Calculated properties

## orthorhombic Sr$_{2}$BiInS$_{5}$ (Cmc2$_{1}$, no. 36)
PET-OMat-S+D3(BJ) (machine-learned potential) results
formation energy per atom: -1.38 eV atom⁻¹

## trigonal Mg$_{2}$CdZn$_{3}$O$_{6}$ (P3m1, no. 156), under biaxial strain of -0.8% in the (10$\bar{1}$0) plane
PBEsol results
remark: without LO-TO splitting
highest optical phonon frequency at Γ: 612 cm-1

## NaSbTe2 (R3m)
PBEsol results
computed minimum direct band gap: 1.042 eV
measured: NaSbTe2 (alloy, Fm-3m): band gap 0.47 eV

## tetragonal IrPd$_{3}$Zn$_{4}$ (P4/mmm, no. 123)
HSE06 results
electronic density of states near the Fermi level (within about 0.2 eV): 0.202 states/eV per atom

## tetragonal CaGaN (P4/nmm, no. 129)
PBEsol results
formation energy per atom: -0.80 eV atom⁻¹

## orthorhombic Si$_{4}$GeSn$_{3}$ (Pmm2, no. 25), under biaxial strain of -0.8% in the (010) plane
rVV10 results
electronic density of states near the Fermi level (within about 0.2 eV): 0.043 states/eV per atom
energy relative to the unstrained structure: 1.324 meV/atom
average in-plane stress (tensile positive): -0.999 GPa

## Ca2MgCd3Sb4 (Cm)
PBEsol results
average electron effective mass: 0.16 m_0

## trigonal CdZn$_{4}$Te$_{5}$ (P3m1, no. 156), +2% biaxial strain in (0001), no Poisson relaxation
r2SCAN results
energy relative to the unstrained structure: 7.899 meV/atom
average in-plane stress (tensile positive): 2.019 GPa

## rhombohedral BaCaPCl (R3m, no. 160)
PET-OMat-S+D3(BJ) (machine-learned potential) results
mean atomic volume: 29.5 Å^3/atom

## tetragonal LaZn$_{3}$Ge (I4mm, no. 107)
PET-OMat-S (machine-learned potential) results
formation energy per atom: -0.49 eV atom⁻¹

## Hf4CN2 (I4/mmm)
PET-OMat-S (machine-learned potential) results
mean atomic volume: 13.6 Å^3/atom

## orthorhombic ZrNi$_{5}$ (Cmmm, no. 65), +1.6% axial strain along [010] at fixed cross-section
r2SCAN results
lowest ω$_{opt}$(Γ) (< 0 if imaginary): 132.0 cm-1